{"compound": "monoclinic AsSb", "space_group": "P2₁/m, No. 11", "observed": "AsSb (R3m): band gap 0 eV (metallic, no gap)", "method": "r2SCAN+D3(BJ)", "calculated electronic band gap [eV]": 0.00}
{"compound": "rhombohedral Ti₂PtNiSi₂", "space_group": "R3m, No. 160", "method": "BLYP", "calculated minimum direct band gap [eV]": 1.202}
{"compound": "cubic Ir₇In", "space_group": "Fm3̄m, No. 225", "system": "using the Pt₇In cell parameters", "method": "N12-SX", "calculated electronic band gap [eV]": 0.00}
{"compound": "monoclinic C₁₆H₂₈CuN₂O₂", "space_group": "C2/c, No. 15", "method": "CAM-B3LYP", "largest local spin magnetic moment μ_spin [μ_B]": 0.704}
{"compound": "C18H12N4", "space_group": "P-1", "system": "+3% biaxial strain in the (001) plane", "method": "non-SCC DFTB+LJ (tight binding)", "remark": "doubtful", "hole effective mass mh* harmonically averaged over directions [m0]": 7.018}
{"compound": "rhombohedral Ga₄B₃Sb₇", "space_group": "R3, No. 146", "method": "MVS", "calculated minimum direct band gap [eV]": 1.950}
{"compound": "tetragonal CdSc₂Zr", "space_group": "P4/mmm, No. 123", "system": "+1.5% biaxial strain parallel to (001)", "method": "r²SCAN", "average volume per atom [Å³ per atom]": 23.2}
{"compound": "trigonal AuAgCu₂In₂", "space_group": "P3m1, No. 156", "method": "OFR2", "remark": "doubtful: it includes the strain energy of another functional's geometry", "formation energy [eV atom⁻¹]": 0.01}
{"compound": "orthorhombic SrV₁₀O₁₅", "space_group": "Cmce, No. 64", "system": "uniaxial strain ε = +1% along [010]", "method": "HSE06", "remark": "doubtful", "calculated electronic band gap [eV]": 0.41}
{"compound": "monoclinic Cd₂HgS₂Te", "space_group": "Cm, No. 8", "method": "LDA", "formation energy [eV atom⁻¹]": -0.48}
{"compound": "hexagonal La₃IrNi₂Pb₃", "space_group": "P6̄2m, No. 189", "system": "-1.5% biaxial strain parallel to (0001)", "method": "PET-MAD-S 1.6 (machine-learned potential)", "strain energy [meV atom⁻¹]": 3.930, "half-trace of the in-plane stress tensor (compression negative) [GPa]": -1.788}
{"compound": "scheelite-type calcium wolframate", "system": "uniaxial strain ε = +3% along [001]", "observed": "unstrained CaWO4 (scheelite, I41/a): a = 5.249, c = 11.374 Å, density 6.062 g/cm³", "method": "r²SCAN", "unit cell dimension a [Å]": 5.226, "c lattice constant [Å]": 11.70, "ρ_calc [g/cm^3]": 5.985, "mean nearest-neighbour distance [Å]": 1.908, "minimum first-shell coordination distance d_min of O [Å]": 1.799, "d_max from O to its first coordination shell [Å]": 1.799}